[HSE06] ordered Ga₀.₇₅Al₀.₂₅N (space group P-43m): calculated Eg^dir = 3.639 eV [experiment: Ga0.75Al0.25N (alloy, P63mc): band gap 3.95 eV (film, 106 nm, 300 K, spectroscopic ellipsometry)]
[r2SCAN] K₂SBr₆ (space group Fm-3m): formation energy from the elements = -1.01 eV per atom
[PBEsol] ordered Zn₀.₂Hg₀.₈Se₀.₄Te₀.₆ (space group I-4m2): second-order elastic constant C44 = 21.04 GPa, Hill-averaged Poisson ratio = 0.355, polycrystalline longitudinal sound velocity = 2.972 km/s, transverse wave speed cT in a polycrystalline solid = 1.410 km/s, Debye temperature derived from elastic moduli = 150.5 K
[LMBJ] SrAgRhH₆ (space group F-43m): effective mass of electrons = 0.71 m_0
[HSE06] niobium mononitride (space group I4₁md), (001)-plane biaxial strain: -1.2%: calculated Eg^dir = 1.323 eV
[LDA] CdBe₃S₃Se (space group Pmm2), uniaxially strained by +3% along [100], zero transverse strain: strain energy = 6.865 meV atom⁻¹, axial stress under uniaxial loading (tensile positive) = 4.288 GPa
[LDA] LiIBr2 (space group P63/mmc): formation energy from the elements = -1.24 eV per atom
[PET-MAD-S 1.6 (machine-learned potential)] ordered Zn₀.₂Hg₀.₈S₀.₂Te₀.₈ (space group Imm2): formation energy from the elements = -0.29 eV per atom
[HSE06] AuZn₅ (space group P-62m), (0001)-plane biaxial strain: -0.5%: calculated electronic band gap = 0.00 eV
[r2SCAN] ordered CsSnBr₀.₂₅Cl₂.₇₅ (space group Pm): formation energy from the elements = -1.63 eV per atom
[HSE06] La2TiNbGe2 (space group P-4m2), +2% biaxial strain in the (001) plane: V/N = 24.4 Å^3/atom
[r2SCAN+D3(BJ)] YSc₂AlInN₅ (space group Cm): effective mass of electrons = 0.44 m_0
[MACE-MPA-0 (machine-learned potential)] TaPd₆Al (space group P4/mmm): V/N = 15.3 Å^3/atom
[HSE06] Ge2As2Te5 (space group P-3m1), -1.5% uniaxial strain along [11-20]: calculated electronic band gap = 0.46 eV
[HSE06] In2Au4SbBi (space group Fmmm) (remark: doubtful: it relaxed to a cell whose proportions differ from the given one's by over 8%): near-Fermi-level density of states (DOS, window half-width ≈ 0.2 eV) = 0.327 states/eV per atom
[HSE06] InGa3Al4Sb8 (space group R3m): calculated Eg^dir = 0.865 eV, mh* (harmonic average over directions) = 0.196 m_0
[PBEsol+U] lead metatantalate (space group C2/m): calculated Eg^dir = 3.265 eV
[r2SCAN] W₃Mn (space group Cmmm): calculated electronic band gap = 0.00 eV
[MS2] LiYPdSn (space group F-43m): V/N = 18.6 Å^3/atom
[TASK] Cs₂HfSe₃ (space group Cmcm): calculated Eg^dir = 2.715 eV
[r2SCAN+rVV10] ordered Sc₀.₆In₀.₄N (space group R-3m): effective mass of electrons = 0.64 m_0
[revM06] Sb₂SSeTe (space group P2₁/m): calculated Eg^dir = 1.768 eV
[optPBE-vdW] Ba₂HFI₂ (space group P-4m2), +0.8% strain applied along the [110] axis: V/N = 29.6 Å^3/atom
[r2SCAN] Cd₃Hg₃S₂Se₄ (space group P3m1) (remark: without LO-TO splitting): highest-frequency Γ mode without LO–TO splitting = 277 cm-1
[PBEsol] V₆Zn₂C (space group I4/mmm): crystallographic density Dx = 6.676 g/cc, average nearest-neighbor distance = 2.142 Å, length of lattice vector a = 5.670 Å, c-axis lattice parameter = 6.939 Å, average Zn-site bond length (12 nearest neighbors) = 2.715 Å
[LDA] CaAs2 (space group P21/m): Hill shear modulus = 27.78 GPa, E_Hill = 71.10 GPa, Hill-averaged Poisson ratio = 0.280, polycrystalline longitudinal sound velocity = 4.281 km/s, transverse wave speed cT in a polycrystalline solid = 2.367 km/s, Debye temperature derived from elastic moduli = 283.7 K
[HISS] InHf4N4 (space group I4/m): calculated electronic band gap = 0.00 eV
[r2SCAN] ordered Ga₀.₂Al₀.₈As (space group I-4m2) (remark: without LO-TO splitting): highest-frequency Γ mode without LO–TO splitting = 396 cm-1
[r2SCAN] BaRuRhP₂ (space group I-4m2) (remark: without LO-TO splitting): highest-frequency Γ mode without LO–TO splitting = 404 cm-1
[BEEF-vdW] TaVPt2Al2 (space group P-4m2): maximum zone-centre phonon frequency ω_max of the modelled cell = 324.7 cm-1, ΔH_mix relative to TaPtAl (F-43m) and VPtAl (F-43m) = 12.80 meV atom⁻¹
[r2SCAN] Ti₂NSb (space group R3m): V/N = 14.5 Å^3/atom
[PBEsol+DMFT] Mg₄RhAg (space group P4/mmm): max. long-lived d moment (PM state) = 0.027 μB, largest instantaneous d-shell moment m_inst = 0.931 μB, m*/m_band = 1.024